Q: What does PBEsol give for the (001) surface of TiMo2 (Fmmm) (19.7 Å film)?
A: The theoretical energy gap is 0.00 eV.

Q: What does SCAN give for β-Si3N4?
A: The theoretical energy gap is 4.87 eV.
Experiment gives Si3N4 (amorphous) a band gap of 5.0 eV (298 K).

Task: estimate the HSE06@PBE result for the (100) surface of Ga4AlP5 (Imm2) (5.8 Å film).
Answer: theoretical energy gap 1.15 eV

Task: estimate the PBEsol0 result for monoclinic ScIn3Al2N6 (Cm, no. 8).
Answer: theoretical energy gap 2.98 eV

Q: What does PBE0@PBE give for the (11-20) facet of trigonal CaCd2As2 (P-3m1, no. 164) (4.5 Å thick film)?
A: The theoretical energy gap is 2.25 eV.

Task: estimate the PBEsol result for the (1 1 0) facet of rock-salt NaCl (7.9 Å thick film).
Answer: theoretical energy gap 4.36 eV
Experimentally, bulk NaCl (Fm-3m) has a band gap of 8.6 eV (298 K).

Task: estimate the PBE+D3(BJ) result for a nanosheet of monoclinic Bi3SbTe6 (Cm, no. 8) (layer number N = 1).
Answer: theoretical energy gap 0.93 eV

Q: What does LDA give for GaB3N3As (Cm)?
A: The theoretical energy gap is 0.23 eV.

Q: What does r2SCAN give for the (1 0 0) facet of tetragonal Ni2TlS2 (I4/mmm, no. 139) (3.7 Å thick film)?
A: The theoretical energy gap is 0.00 eV.
When bulk Ni2TlS2 (I4/mmm) is measured, the band gap is 0 eV (a metal, no gap).

Q: What does PBEsol+D3(BJ) give for the (1 0 0) facet of monoclinic In2S2Se (C2, no. 5) (14.8 Å thick film)?
A: The theoretical energy gap is 0.50 eV.

Q: What does PBE0@PBE give for the (11-20) facet of rhombohedral ordered CsCl0.5I0.5 (R-3m, no. 166) (10.0 Å thick film)?
A: The theoretical energy gap is 5.41 eV.

Task: estimate the PBE0@PBE result for the (0 1 0) facet of monoclinic HgP4 (P2_1/c, no. 14) (7.8 Å thick film).
Answer: theoretical energy gap 1.68 eV

Q: What does HSE06@PBE give for a nanosheet of rhombohedral ordered InSe0.5S0.5 (R3m, no. 160) (4L)?
A: The theoretical energy gap is 1.35 eV.

Task: estimate the HSE06@PBE result for the (1 0 0) facet of orthorhombic ordered GaP0.5As0.5 (Pmn2_1, no. 31) (5.9 Å thick film).
Answer: theoretical energy gap 0.86 eV
In experiments on bulk GaP0.5As0.5 (alloy, F-43m), the band gap is 2.05 eV.

Q: What does LDA give for a nanosheet of 4H-SnS2 (layer number N = 1)?
A: The theoretical energy gap is 1.39 eV.
As measured, bulk SnS2 (4-layer polytype, P63mc) has a band gap of 2.22 eV (optical absorption).

Q: What does PBEsol give for GaIn3Sb3As (Aem2)?
A: The theoretical energy gap is 0.00 eV.